Computed values

formula; symmetry; system; measured; functional; average volume per atom [A^3/atom]
wurtzite InSb; P63mc; -; InSb (F-43m): volume 34.12 Å³/atom (diffraction); LDA; 34
perovskite barium zirconium trisulfide; Pnma, No. 62; -3% isotropic strain within the (010) plane; -; GGA-PBEsol; 24